Computed values

We ran r2SCAN on Au on the Pt site (Au_Pt) in cubic InPtV6 [Pm-3] (1 out of 4) and found that its substitutional energy is 1.61 eV. We ran HSE06 on orthorhombic MgAs2 [Pna21] and found that its formation energy per atom is -0.40 eV/atom. We ran HSE06 on a neutral Ca vacancy in CaLa2Zn [P4/mmm] (32-atom cell) and found that its electronic density of states near the Fermi level (within about 0.4 eV) is 0.806 states/eV per atom. When hexagonal In3RhCa2 (10-10) [P63/mmc] (d_slab = 10.2 Å) is calculated with HSE06, the electronic density of states near the Fermi level (within about 0.2 eV) is 0.487 states/eV per atom. We ran r2SCAN on MgZnAl [P-62m] and found that its formation energy per atom is -0.07 eV/atom. When a neutral Pd vacancy (site 4 of 4) in ZrPd9Sb2 [P4/mmm] (24-atom cell, from the pure elements) is calculated with r2SCAN, the E_f is 1.53 eV. When hexagonal ZnAgHf [P-62m] is calculated with MACE-MPA-0 (machine-learned potential), the softest optical mode frequency at q = 0 (negative if unstable) is 44.42 cm⁻¹. When tetragonal Mn2GdSi2 (100) [I4/mmm] (d_slab = 7.7 Å) is calculated with PBEsol+DMFT, the largest lasting magnetic moment of any d shell in the paramagnetic regime is 2.937 μB and the largest equal-time local magnetic moment of any d shell is 3.208 μB. We ran HSE06 on tetragonal ZnHg2CdS4 (100) [I-42m] (d_slab = 11.5 Å) and found that its electron affinity (EA) is 5.24 eV. When tetragonal Cu4Ni4Pd (001) [I4/mmm] (d_slab = 7.1 Å) is calculated with r2SCAN, the electronic density of states near the Fermi level (within about 0.2 eV) is 0.652 states/eV per atom and the max. atomic spin moment m_s is 0.771 μB. We ran LDA on tetragonal MgRbSb (100) [P4/nmm] (d_slab = 17.0 Å) and found that its computed bandgap energy is 0.88 eV. When the (11-20) surface of Li2TiN2 [P-3m1] (4.6 Å film) is calculated with HSE12s, the computed E_g (direct) is 2.188 eV. When tetragonal AlGaAu2Y [P4/nmm] is calculated with r2SCAN+SOC, the electronic density of states near the Fermi level (within about 0.4 eV) is 0.408 states/eV per atom. We ran HISS on the (100) surface of MgZn3O4 [I4/mmm] (10.6 Å film) and found that its computed bandgap energy is 3.62 eV. Experiment gives Mg0.25Zn0.75O (alloy, wurtzite, P63mc) a band gap of 3.8 eV (film, 300 K, optical absorption). We ran PBEsol on Ga on the Al site (GaAl) (13-fold site) in cubic Al16Pt7Ti6 [Fm-3m] (1 out of 16) and found that its substitutional energy is 0.53 eV. We ran HSE06 on Ca5Mg4Y [P4/mmm] (remark: doubtful: it includes the strain energy of another functional's geometry) and found that its formation energy per atom is -0.01 eV/atom.